Calculated properties

formula; symmetry; case; method; remark; result; expt.
trigonal ordered Cd0.5Hg0.5S0.5Se0.5; P3m1, No. 156; -; PBEsol; without LO-TO splitting; maximum zone-center phonon frequency (no LO-TO splitting) 256 1/cm; -
CsLaBi; I4/mmm; -; MACE-MPA-0 (machine-learned potential); without LO-TO splitting; maximum zone-center phonon frequency (no LO-TO splitting) 102 1/cm; -
trigonal NaBaGaF6; P312, No. 149; -; PBE; without LO-TO splitting; maximum zone-center phonon frequency (no LO-TO splitting) 496 1/cm; -
tetragonal Cr3SnP; P-421m, No. 113; -; MACE-MPA-0 (machine-learned potential); -; volume per atom 15 Å³/atom; -
Nb3Te4; P63/m; +1.5% biaxial strain in the (0001) plane; PBEsol; -; DOS within ~0.4 eV of EF 0.432 states/eV per atom; -
orthorhombic Co2NiSi6; Immm, No. 71; at 8 GPa; CHGNet 0.3.0 (machine-learned potential); -; volume per atom 12 Å³/atom; -
Cs3AgO; P63/mmc; -; LDA; -; lowest optical phonon frequency at Γ (imaginary shown as negative) 16.69 1/cm; -
rhombohedral ZrAg; R-3m, No. 166; -; PBEsol; -; volume per atom 19 Å³/atom; ZrAg (P4/nmm): volume 19.85 Å³/atom (diffraction)
triclinic ZrTi2NbO8; P-1, No. 2; -; r2SCAN+rVV10; doubtful: it includes the strain energy of another functional's geometry; ΔHf -3.3 eV/atom; -
tetragonal HfWSe8; P422, No. 89; -; RPBE; -; volume per atom 24 Å³/atom; -
Ti3Nb2CN4; R3m; +1% uniaxial strain along [0001]; PBEsol; -; "lattice parameter along the a axis 3.008 Å; length of lattice vector c 38.08 Å; ρ 6.635 g/cm3; average nearest-neighbor distance ⟨dNN⟩ 2.139 Å; shortest N nearest-neighbour distance 2.096 Å; longest N–neighbour distance in the first coordination sphere 2.199 Å"; -
monoclinic CoAu2Cu3; P2/m, No. 10; (001) biaxial strain, ε = +1%; EAM (force field); -; "energy difference ΔE with respect to the unstrained lattice 1.747 meV atom⁻¹; average in-plane stress (tensile positive) 2.008 GPa"; -
NbZrCN; R3m; on the lattice of HfZrCN; PBE; -; "DOS within ~0.2 eV of EF 0.362 states/eV per atom; mean Fermi velocity ⟨vF⟩ 6.124 10⁵ m/s"; -
monoclinic GeSi2O6; C2, No. 5; -0.8% uniaxial deformation along [001]; PW91; -; "directionally averaged hole effective mass (harmonic mean) 3.342 m_e; energy difference ΔE with respect to the unstrained lattice 0.243 meV atom⁻¹; uniaxial stress (tension positive) -0.769 GPa"; -
rock-salt GeSe; Fm-3m; -; PBEsol; -; ΔHf -0.3 eV/atom; GeSe (Pnma): formation enthalpy -50.3 kJ/mol (298.15 K)
monoclinic ordered As2S1.5Te1.5; C2/m, No. 12; at 3 GPa; revTPSS; -; theoretical bandgap 0.0 eV; -
rhombohedral HgSiAsBi; R3m, No. 160; -; PBE; -; "ρ 7.070 g/cm3; average nearest-neighbor distance ⟨dNN⟩ 2.616 Å; lattice parameter along the a axis 4.235 Å; length of lattice vector c 23.25 Å; average distance from the Si site to its 4 nearest neighbors 2.591 Å"; -
TaNbMoP3; R3; -; PBE; -; DOS within ~0.2 eV of EF 0.420 states/eV per atom; -
trigonal Fe4Ta2O9; P-3c1, No. 165; (0001) biaxial strain, ε = -0.75%; PBE; -; theoretical bandgap 0.0 eV; -
CuC6; P6/mmm; -; PBEsol; -; volume per atom 9 Å³/atom; -
monoclinic Na6ZnSn2; C2/m, No. 12; -; PBEsol; -; "lattice parameter along the a axis 9.976 Å; b 5.433 Å; length of lattice vector c 9.234 Å; ρ 2.954 g/cm3; average nearest-neighbor distance ⟨dNN⟩ 2.965 Å; lattice parameter β (conventional cell) 98.07 deg"; a = 10.077, b = 5.473, c = 9.316 Å (single crystal, 293 K, single-crystal X-ray diffraction, on the paper's own axes)
orthorhombic ordered LuTa0.5Nb0.5O4; Immm, No. 71; +1.2% uniaxial deformation along [001]; PBEsol; -; volume per atom 13 Å³/atom; -
rock-salt SnSe; Fm-3m; -; PBEsol; -; "Hill-averaged shear modulus GH 29.61 GPa; modulus of elasticity (Hill average) 75.39 GPa; elastic modulus C11 144.6 GPa; elastic modulus C12 10.70 GPa; elastic modulus C44 15.91 GPa; ν (Hill average) 0.273"; SnSe (α, Pnma): shear modulus 16 GPa, Young's modulus 39 GPa, Poisson's ratio 0.22
zinc-blende ZnO; -; -; PBE+D3(BJ); -; theoretical bandgap 0.8 eV; band gap 3.27 eV (zinc blende)
cubic ordered HgSe0.75S0.25; P-43m, No. 215; (001) biaxial strain, ε = +1.2%; PBEsol; -; theoretical bandgap 0.0 eV; -
YAlO3; R3; -; PBE; -; conduction-band effective mass 0.60 m_e; -
SnGeSi2O8; Imm2; +0.5% uniaxial strain along [010]; HSE06@PBE; -; theoretical lowest direct band-gap energy E_dir 4.625 eV; -
Ge3SiO8; Cmmm; +1.5% biaxial strain in the (001) plane; PBE; -; conduction-band effective mass 0.25 m_e; -
MnSe; P63/mmc; +3.6% biaxial strain in the (11-20) plane, other dimensions held; PBEsol; not the ground state; net magnetization 2.1 Bohr magnetons per atom; -
monoclinic Mn5O8; C2/m, No. 12; -3.6% uniaxial deformation along [010]; PBE; -; largest local magnetic moment (spin contribution) 4.288 μ_B; unstrained Mn5O8 (C2/m): ordered moment 3.8 μB (for Mn, 9 K, neutron powder diffraction)
Mg3BiPAs2; P-6m2; at 1.5 GPa; PBEsol; -; "lattice parameter along the a axis 4.593 Å; length of lattice vector c 10.81 Å; ρ 3.891 g/cm3; average nearest-neighbor distance ⟨dNN⟩ 2.555 Å; shortest P nearest-neighbour distance 2.638 Å; longest P–neighbour distance in the first coordination sphere 2.652 Å"; -
orthorhombic PdNiGeSi; Pmc21, No. 26; -; LDA; -; volume per atom 14 Å³/atom; -